Computed values

| Formula | Space group | System | Theory | Remark | Result | experiment |
|---|---|---|---|---|---|---|
| LaSF | P4/nmm | - | GGA-PBEsol | - | calculated band gap Eg 1.3 eV | optical gap 3.0 eV (tetragonal, PbFCl type, diffuse reflectance) |
| monoclinic Cd2Ti4SiC | P2/c | 2/2 superlattice | GGA-PBEsol | - | reflectivity R(λ = 589 nm) 48.91 %; index of refraction at 589 nm 2.994; extinction coefficient at 589 nm 2.737; index of refraction at 193 nm 1.111; extinction coefficient at 193 nm 2.191 | - |
| Fe2Pt3Ni | P4/mmm | - | r2SCAN+rVV10 | doubtful: it includes the strain energy of another functional's geometry | enthalpy of formation -0.3 eV/atom | - |
| monoclinic La2NiPtCu4 | Pm | 1/1 superlattice | OFR2 | doubtful: it includes the strain energy of another functional's geometry | enthalpy of formation -0.4 eV/atom | - |
| L12 Ni3Ge | - | - | GGA-PBEsol | - | calculated band gap Eg 0.0 eV | - |
| orthorhombic ordered Mg0.5Zn0.5Se | Cmmm | 1/1 superlattice | TASK | - | electron band mass 0.24 mₑ | - |
| ZnSbP | R3m | - | r²SCAN | - | average DOS within approximately ±0.4 eV of the Fermi level 0.291 states/eV per atom | - |
| monoclinic Lu2NiIrAl4 | C2/m | 2/2 superlattice | r²SCAN | - | average distance from Ni to its 9 nearest neighbors 2.625 Å; average distance from Ir to its 9 nearest neighbors 2.668 Å | - |
| monoclinic Ni2GaSnAl | P2/c | 2/2 superlattice | r2SCAN+rVV10 | - | enthalpy of formation -0.4 eV/atom | - |
| cubic Be4IrAl | F-43m | - | PET-OMat-S (machine-learned potential) | - | bulk modulus B0 191 GPa | - |
| Mn2Fe4SiGe | P4/mmm | 1 + 1 superlattice | WC | - | average DOS within approximately ±0.4 eV of the Fermi level 0.865 states/eV per atom; spin polarization around the Fermi energy -21.50 %; largest local spin magnetic moment μ_spin 2.278 μ_B; spin-orbit-induced magnetic anisotropy energy (positive for an easy axis) -0.072 meV/atom; uniaxial magnetocrystalline anisotropy constant Ku (positive for easy axis) -1.018 MJ/m³; atomic orbital magnetic moment (most magnetic element) 0.027 μ_B | - |
| orthorhombic Ag2BiSb | Pma2 | 2/2 superlattice | r²SCAN | - | average DOS within approximately ±0.4 eV of the Fermi level 0.382 states/eV per atom | - |
| rhombohedral NbSe2H | R3m | - | r2SCAN+D3(BJ) | - | mh* (harmonic average over directions) 1.105 mₑ; G_Hill 34.71 GPa; aggregate Young's modulus Y (VRH) 85.80 GPa; elastic tensor component C11 205.5 GPa; elastic tensor component C12 59.74 GPa; elastic tensor component C13 10.93 GPa | - |
| SrPb2 | P-3m1 | - | vdW-DF2 | - | enthalpy of formation -0.4 eV/atom | - |
| tetragonal PtCu3 | I4/mmm | - | LAK | - | average DOS within approximately ±0.4 eV of the Fermi level 0.292 states/eV per atom | - |
| orthorhombic Ti2TaWMo2Co2 | Pmm2 | 1/1 superlattice | PBEsol+DMFT | - | maximum dynamically screened moment of a d shell in the paramagnetic state 0.443 μ_B; largest instantaneous d-shell moment m_inst 1.728 μ_B; quasiparticle mass enhancement 1.361 | - |
| Rb2MnBr2Cl2 | Cmm2 | 2 + 2 superlattice | PBEsol+DMFT | not the ground state | calculated band gap Eg 4.2 eV | - |
| tetragonal Ti2Ta2NbWCo2 | P-4m2 | 2/2 superlattice | GGA-PBEsol | - | enthalpy of formation -0.1 eV/atom | - |
| HfTiV4Mo2N4 | Pmn21 | 2 + 2 superlattice | LDA | doubtful: it includes the strain energy of another functional's geometry | enthalpy of formation -1.2 eV/atom | - |
| orthorhombic LaCuAuGaGe | Imm2 | 1/1 superlattice | BLYP | - | average DOS within approximately ±0.4 eV of the Fermi level 0.378 states/eV per atom | - |
| orthorhombic ScTiAu2 | Pmm2 | 1/1 superlattice | GGA-PBEsol | - | average distance from Sc to its 12 nearest neighbors 2.941 Å | - |
| MgHgS2 | I-42d | - | r²SCAN | - | atomic volume 24 Å^3/atom | - |
| tetragonal MoNi3Pd4 | P-4m2 | - | HISS | - | average DOS within approximately ±0.4 eV of the Fermi level 0.491 states/eV per atom | - |
| tetragonal PrSCl | P4/nmm | - | r²SCAN | - | calculated band gap Eg 0.6 eV | - |
| MgZnC | P4/nmm | 1 + 1 superlattice | mBJ | doubtful | electron band mass 0.23 mₑ | - |
| orthorhombic Sr4Hg3Ga | Pmm2 | - | LDA | doubtful: it includes the strain energy of another functional's geometry | enthalpy of formation -0.5 eV/atom | - |
| orthorhombic Au2Ga | Pnma | - | LDA | doubtful: it includes the strain energy of another functional's geometry | enthalpy of formation -0.1 eV/atom | - |
| In3P2As | I-4m2 | - | r²SCAN | - | electron band mass 0.05 mₑ | - |
| monoclinic CuPtCo2O4 | P2/m | 1/1 superlattice | SevenNet-l3i5 (machine-learned potential) | - | bulk modulus B0 94 GPa | - |
| 1T-germanium diiodide | - | - | r2SCAN+rVV10 | - | calculated band gap Eg 2.2 eV | band gap 2.59 eV (optical measurement) |
| triclinic Li3AgH4Se2S2 | P1 | 1/1 superlattice | r²SCAN | - | mh* (harmonic average over directions) 0.881 mₑ | - |
| MnRh5 | Cmmm | - | WC | - | magnetic moment 0.3 Bohr magnetons per atom | - |